Simulation summary

Sn5Se3Te2 (C2/m), at 1.5 GPa
functional: DFT (r2SCAN)
unit-cell parameter a: 14.33 Å
b: 4.320 Å
cell length c: 10.50 Å
density ρ: 6.361 g/cm^3
mean distance to the closest neighbouring atom: 3.002 Å
mean distance between the tin site and the 6 closest atoms: 3.052 Å

TiPtS4 (P2/m)
functional: r2SCAN+D3(BJ)
unit-cell parameter a: 5.643 Å
b: 3.483 Å
cell length c: 5.831 Å
density ρ: 5.381 g/cm^3
mean distance to the closest neighbouring atom: 2.403 Å
lattice parameter β (conventional cell): 91.40 degrees

ordered Hf0.75Zr0.25O2 (No. 166), at 15 GPa
functional: DFT (r2SCAN)
unit-cell parameter a: 3.511 Å
cell length c: 34.40 Å
density ρ: 10.24 g/cm^3
mean distance to the closest neighbouring atom: 2.143 Å

Sn3PtS7Te (No. 160), +3% uniaxial strain along [0001]
functional: hybrid DFT (HSE06)
unit-cell parameter a: 7.515 Å
cell length c: 18.10 Å
density ρ: 5.082 g/cm^3
mean distance to the closest neighbouring atom: 2.498 Å
min. Sn–1NN distance: 2.573 Å
distance from tin to the furthest atom in its first coordination sphere: 2.853 Å

Au8Ag3 (No. 12), +1.5% biaxial strain in the (001) plane
functional: DFT (r2SCAN)
unit-cell parameter a: 9.379 Å
b: 4.160 Å
cell length c: 10.22 Å
density ρ: 16.31 g/cm^3
mean distance to the closest neighbouring atom: 2.880 Å
min. Ag–1NN distance: 2.880 Å

Ir3B2 (Imma), -0.5% uniaxial strain along [001]
functional: DFT (r2SCAN)
unit-cell parameter a: 2.844 Å
b: 5.728 Å
cell length c: 14.44 Å
density ρ: 16.89 g/cm^3
mean distance to the closest neighbouring atom: 2.113 Å
min. Ir–1NN distance: 2.065 Å

Mn4FeRu3Ni4Ga4 (No. 215), +1.5% uniaxial strain along [111]
functional: DFT (r2SCAN)
unit-cell parameter a: 5.863 Å
density ρ: 9.004 g/cm^3
mean distance to the closest neighbouring atom: 2.507 Å
min. Ni–1NN distance: 2.507 Å
distance from nickel to the furthest atom in its first coordination sphere: 2.933 Å
average transverse strain: -0.333 %

Ta8Nb2Pd (C2/m)
functional: DFT (r2SCAN)
unit-cell parameter a: 16.66 Å
b: 3.318 Å
cell length c: 7.315 Å
density ρ: 14.81 g/cm^3
mean distance to the closest neighbouring atom: 2.836 Å
lattice parameter β (conventional cell): 105.2 degrees

Pt3Se (No. 63)
functional: DFT (r2SCAN)
unit-cell parameter a: 9.019 Å
b: 5.407 Å
cell length c: 5.591 Å
density ρ: 16.18 g/cm^3
mean distance to the closest neighbouring atom: 2.483 Å
min. Se–1NN distance: 2.448 Å

SnAg3Au3In5 (No. 156)
functional: DFT (r2SCAN)
remark: doubtful: the k-mesh, or the interpolation on it, may be too coarse
unit-cell parameter a: 5.717 Å
cell length c: 9.630 Å

monoclinic KO3Cl (P21/m)
functional: DFT (PBEsol)
unit-cell parameter a: 4.625 Å
b: 5.598 Å
cell length c: 7.047 Å
density ρ: 2.359 g/cm^3
mean distance to the closest neighbouring atom: 1.757 Å
lattice parameter β (conventional cell): 109.0 degrees
experiment: a = 4.657, b = 5.591, c = 7.099 Å (single crystal, single-crystal X-ray diffraction, on the paper's own axes), density 2.338 g/cm³ (monoclinic)

Na2PtS2 (No. 71), +0.8% uniaxial strain along [010]
functional: hybrid DFT (HSE06)
unit-cell parameter a: 3.513 Å
b: 6.764 Å
cell length c: 8.480 Å
density ρ: 5.030 g/cm^3
mean distance to the closest neighbouring atom: 2.605 Å
min. Pt–1NN distance: 2.349 Å

CuZnS2O8 (C2/m), +0.75% biaxial strain in the (001) plane
functional: hybrid DFT (HSE06)
unit-cell parameter a: 7.919 Å
b: 5.283 Å
cell length c: 6.601 Å
density ρ: 3.864 g/cm^3
mean distance to the closest neighbouring atom: 1.549 Å
min. O–1NN distance: 1.455 Å

Ta2Nb2VN5 (No. 187), +1.5% biaxial strain in the (0001) plane
functional: DFT (r2SCAN)
unit-cell parameter a: 2.959 Å
cell length c: 14.10 Å
density ρ: 10.38 g/cm^3
mean distance to the closest neighbouring atom: 2.207 Å
min. V–1NN distance: 2.154 Å
distance from vanadium to the furthest atom in its first coordination sphere: 2.154 Å

K2CeAg2S4 (No. 12)
functional: DFT (r2SCAN)
unit-cell parameter a: 14.95 Å
b: 4.130 Å
cell length c: 7.649 Å
density ρ: 4.229 g/cm^3
mean distance to the closest neighbouring atom: 2.719 Å
lattice parameter β (conventional cell): 110.7 degrees

ScHfNO2 (No. 24), +2% biaxial strain in the (001) plane
functional: hybrid DFT (HSE06)
unit-cell parameter a: 5.466 Å
b: 5.784 Å
cell length c: 7.867 Å
density ρ: 7.196 g/cm^3
mean distance to the closest neighbouring atom: 2.093 Å
min. Hf–1NN distance: 2.058 Å

Ga2AlB2As5 (Cm)
functional: DFT (r2SCAN)
unit-cell parameter a: 19.75 Å
b: 3.740 Å
cell length c: 5.299 Å
density ρ: 4.952 g/cm^3
mean distance to the closest neighbouring atom: 2.217 Å
lattice parameter β (conventional cell): 105.5 degrees

Ag2Cu2Al (Imm2), -1% uniaxial strain along [100]
functional: DFT (r2SCAN)
unit-cell parameter a: 2.858 Å
b: 3.534 Å
cell length c: 14.25 Å
density ρ: 8.534 g/cm^3
mean distance to the closest neighbouring atom: 2.648 Å
min. Al–1NN distance: 2.589 Å

V4IrNi3 (No. 166), at 1.5 GPa
functional: DFT (PBEsol)
unit-cell parameter a: 4.099 Å
cell length c: 20.09 Å
density ρ: 9.751 g/cm^3
mean distance to the closest neighbouring atom: 2.385 Å
min. Ir–1NN distance: 2.606 Å
distance from iridium to the furthest atom in its first coordination sphere: 2.724 Å

Al3Sc2In2N7 (No. 139), -0.75% biaxial strain in the (001) plane
functional: DFT (r2SCAN)
unit-cell parameter a: 3.111 Å
cell length c: 30.50 Å
density ρ: 5.609 g/cm^3
mean distance to the closest neighbouring atom: 2.065 Å
min. N–1NN distance: 1.914 Å
distance from nitrogen to the furthest atom in its first coordination sphere: 2.438 Å

AuAgS4 (P2/c)
functional: hybrid DFT (HSE06)
unit-cell parameter a: 8.042 Å
b: 4.387 Å
cell length c: 8.562 Å
density ρ: 5.610 g/cm^3
mean distance to the closest neighbouring atom: 2.182 Å
lattice parameter β (conventional cell): 121.9 degrees

ordered Cd0.2Hg0.8S0.4Se0.6 (No. 44)
functional: DFT (r2SCAN)
unit-cell parameter a: 4.309 Å
b: 4.310 Å
cell length c: 30.25 Å
density ρ: 7.187 g/cm^3
mean distance to the closest neighbouring atom: 2.622 Å

InAl3N3Sb (No. 8)
functional: DFT (r2SCAN)
unit-cell parameter a: 12.73 Å
b: 3.091 Å
cell length c: 8.819 Å
density ρ: 4.616 g/cm^3
mean distance to the closest neighbouring atom: 2.017 Å
lattice parameter β (conventional cell): 131.8 degrees

barium titanium selenide (No. 156)
functional: DFT (PBEsol)
unit-cell parameter a: 4.523 Å
cell length c: 7.372 Å
density ρ: 5.367 g/cm^3
mean distance to the closest neighbouring atom: 2.694 Å
min. Ba–1NN distance: 3.134 Å
distance from barium to the furthest atom in its first coordination sphere: 3.380 Å

Pb2MgSe3 (No. 71)
functional: hybrid DFT (HSE06)
unit-cell parameter a: 4.144 Å
b: 6.039 Å
cell length c: 12.70 Å
density ρ: 7.059 g/cm^3
mean distance to the closest neighbouring atom: 2.868 Å
min. Se–1NN distance: 2.765 Å

C9H5N (No. 2)
functional: r2SCAN+D3(BJ)
unit-cell parameter a: 3.761 Å
b: 8.776 Å
cell length c: 10.17 Å
density ρ: 1.300 g/cm^3
mean distance to the closest neighbouring atom: 1.147 Å
min. H–1NN distance: 1.081 Å

ZrMoSn2S8 (No. 12)
functional: DFT (r2SCAN)
unit-cell parameter a: 12.62 Å
b: 7.410 Å
cell length c: 7.133 Å
density ρ: 4.049 g/cm^3
mean distance to the closest neighbouring atom: 2.491 Å
lattice parameter β (conventional cell): 123.1 degrees

GaAl2PAs2 (Imm2), -1% biaxial strain in the (100) plane
functional: DFT (PBEsol)
unit-cell parameter a: 3.986 Å
b: 11.77 Å
cell length c: 5.544 Å
density ρ: 3.889 g/cm^3
mean distance to the closest neighbouring atom: 2.385 Å
min. As–1NN distance: 2.435 Å

Co8Ni (I4/mmm)
functional: DFT (r2SCAN)
unit-cell parameter a: 7.448 Å
cell length c: 3.503 Å
density ρ: 9.060 g/cm^3
mean distance to the closest neighbouring atom: 2.479 Å

Hf2Ti2Cr3N7 (No. 160), at 6 GPa
functional: DFT (PBEsol)
unit-cell parameter a: 3.039 Å
cell length c: 48.92 Å
density ρ: 8.996 g/cm^3
mean distance to the closest neighbouring atom: 2.083 Å
min. Cr–1NN distance: 2.037 Å
distance from chromium to the furthest atom in its first coordination sphere: 2.082 Å

CaPb2Zr3O9 (No. 65), at 4.5 GPa
functional: hybrid DFT (HSE06)
unit-cell parameter a: 5.820 Å
b: 17.41 Å
cell length c: 4.082 Å
density ρ: 7.006 g/cm^3
mean distance to the closest neighbouring atom: 2.168 Å
mean distance between the zirconium site and the 6 closest atoms: 2.055 Å

Fe4TiSnO8 (No. 119)
functional: PBE+U
unit-cell parameter a: 6.226 Å
cell length c: 8.619 Å